DFT results

Formula, Symmetry, Case, Theory, Volume [Å³/atom], expt.
ZrNbS₃Te, "P3m1, trigonal", -, DFT (LDA), 20.6, -
cubic spinel Ge₃N₄, -, -, DFT-PBE, 10.3, -
pyrochlore Y₂Hf₂O₇, "Fd-3m, cubic", -, DFT (LDA), 12.5, -
Sc₂InGaSe₆, "R3, rhombohedral", biaxially strained by -2% in the (0001) plane, DFT-PBEsol, 23.1, -
SnBi₂Sb₂Te₇, "P3m1, trigonal", biaxially strained by +1.6% in the (0001) plane, rev-vdW-DF2, 33.9, -
MgDy₃Ni₃, "Pnma, orthorhombic", -, DFT-PBE, 20.0, -
Sr₃ZrRuO₇, "I4mm, tetragonal", P = 4 GPa, r2SCAN+D3(BJ), 13.6, -
MgZn₄O₅, "I-4m2, tetragonal", biaxially strained by +2% in the (110) plane, MACE-MPA-0 (machine-learned potential), 12.5, -
RuRh₂Ni₃Al₆, "Pmm2, orthorhombic", -, AM05, 12.5, -
rocksalt HfC, -, biaxially strained by +1% in the (001) plane, DFT-PBEsol, 12.4, -
AgNO₃, "R3c, rhombohedral", -2% uniaxial strain parallel to [0001], DFT-PBEsol, 12.6, unstrained AgNO3 (Pbca): volume = 12.97 Å³/atom (diffraction)
Sn₂Ge₃Si₃, "R3m, rhombohedral", -, SCAN, 24.6, -
beta′-MgAg, -, -, PBE+SOC, 18.7, volume = 16.85 Å³/atom (diffraction)
MgZr, "P-6m2, hexagonal", -, PET-MAD-S 1.6 (machine-learned potential), 22.5, -
Cd₂SSe, "P4/nmm, tetragonal", -, r2SCAN+rVV10, 21.3, -
LaTaO₄, "P-4m2, tetragonal", -, PET-MAD-S 1.6 (machine-learned potential), 12.4, LaTaO4 (Cmc21): volume = 13.63 Å³/atom (diffraction)
Cu₂ZrP₂, "P-3m1, trigonal", -2.4% uniaxial strain parallel to [0001], PET-OMAD-S (machine-learned potential), 14.9, -
cubic perovskite CsCdF₃, -, -, DFT-PBE, 18.9, -
HfZrN₂, "P4/mmm, tetragonal", -, DFT-PBEsol, 11.6, -
Co2PtNi, Cmmm, -, MACE-MPA-0 (machine-learned potential), 12.4, -
TaNbCo6, P-6m2, +1.2% biaxial strain in the (0001) plane, DFT-PBEsol, 11.8, -
Sr₃Mn₂O₅F₂, "I4/mmm, tetragonal", -, PBE+U, 13.8, -
BaZnOS, "Cmcm, orthorhombic", -2% uniaxial strain parallel to [100], PBEsol+U, 18.8, "unstrained BaZnOS (Cmcm): volume = 19.47 Å³/atom (240 K, diffraction)"
CaF2-type NiSi₂, -, -4.5% uniaxial strain parallel to [001], RPBE, 13.6, unstrained NiSi2 (Fm-3m): volume = 13.17 Å³/atom (diffraction)